DFT results

Rb3VO4 in P21 / r²SCAN / total magnetic moment per atom: 0.00 Bohr magnetons per atom
SrRaAt4 in Pm, no. 6 / r²SCAN / theoretical smallest valence-to-conduction band separation at the same k-point: 3.22 eV
ZrAgNa2O4 in C2/m, no. 12 / r²SCAN / crystal density: 5.09 g/cm^3 / energy relative to competing phases: 74 meV per atom / cohesive energy of the solid: 4.83 eV atom⁻¹
CdCuF4 in R-3, no. 148 / PBE / maximum local magnetic moment: 0.71 μ_B / μ0M: 0.12 T / lowest energy among non-FM spin configurations, referenced to FM: 4 meV per magnetic atom
chalcopyrite zinc germanium phosphide in I-42d, no. 122 / r²SCANh / volume per atom: 19.8 A^3/atom [observed: volume 20.05 Å³/atom (diffraction)]
Pb7In2Li2Cs4 in C2, no. 5 / HSE06 / theoretical bandgap energy: 0.96 eV
niobium pentoxide in C2/m, no. 12 / r²SCAN / volume per atom: 13.4 A^3/atom [observed: volume 14.64 Å³/atom (diffraction)]
Pt3Ba3F16 in P-1, no. 2 / r²SCAN / crystal density: 6.45 g/cm^3 / energy relative to competing phases: 42 meV per atom / cohesive energy of the solid: 4.37 eV atom⁻¹
Sr2Sb2O2Se3 in C2/m, no. 12 / r²SCAN / heat of formation: -1.68 eV atom⁻¹
Ir6WTm in P4/mmm, no. 123 / PBEsol / f-electron excitation energy to the unoccupied bands in the Hubbard-I approximation: 3.2 eV
CsC2N3 in P-62m / r²SCAN / theoretical bandgap energy: 3.29 eV
Al2ZnGd2Li in C2/m, no. 12 / r²SCAN / heat of formation: -0.36 eV atom⁻¹
Ru4NdCsAs4 in P4/mmm, no. 123 / PBEsol / volume per atom: 20.8 A^3/atom
SrNaP in P-62m, no. 189 / G₀W₀@r²SCAN, before the exciton / theoretical fundamental gap from G0W0 without electron–hole interaction: 2.48 eV
Dy2CuO4 in Cmce / r²SCAN / volume per atom: 12.5 A^3/atom
Li2CdZnP2 in P3m1 / r²SCAN+rVV10 / volume per atom: 16.7 A^3/atom
LaTcO2N in P212121 / r²SCAN / volume per atom: 12.6 A^3/atom
NiK2Sb2 in Cmcm, no. 63 / HSE06 / theoretical smallest valence-to-conduction band separation at the same k-point: 1.21 eV
InPdGd in P-62m, no. 189 / PBE / total magnetic moment per atom: 0.00 Bohr magnetons per atom
MnBaF6 in R-3m, no. 166 / r²SCAN+U / crystal density: 4.61 g/cm^3 [observed: density 4.58 g/cm³ (BaGeF6 type, X-ray density)]
PdMn2O4 in Imma, no. 74 / r²SCAN / crystal density: 5.89 g/cm^3 / energy relative to competing phases: 261 meV per atom / cohesive energy of the solid: 4.59 eV atom⁻¹ / total DOS at the Fermi energy: 0.13 per eV per atom
Co5Se4 in R3m, no. 160 / r²SCAN / theoretical bandgap energy: 0.00 eV
NbBeRbO4 in I-4, no. 82 / HSE06 / volume per atom: 17.7 A^3/atom
GdNa3F6 in P2_1/m, no. 11 / r²SCAN+rVV10 (remark: the magnetic order is undecided) / total magnetic moment per atom: 0.00 Bohr magnetons per atom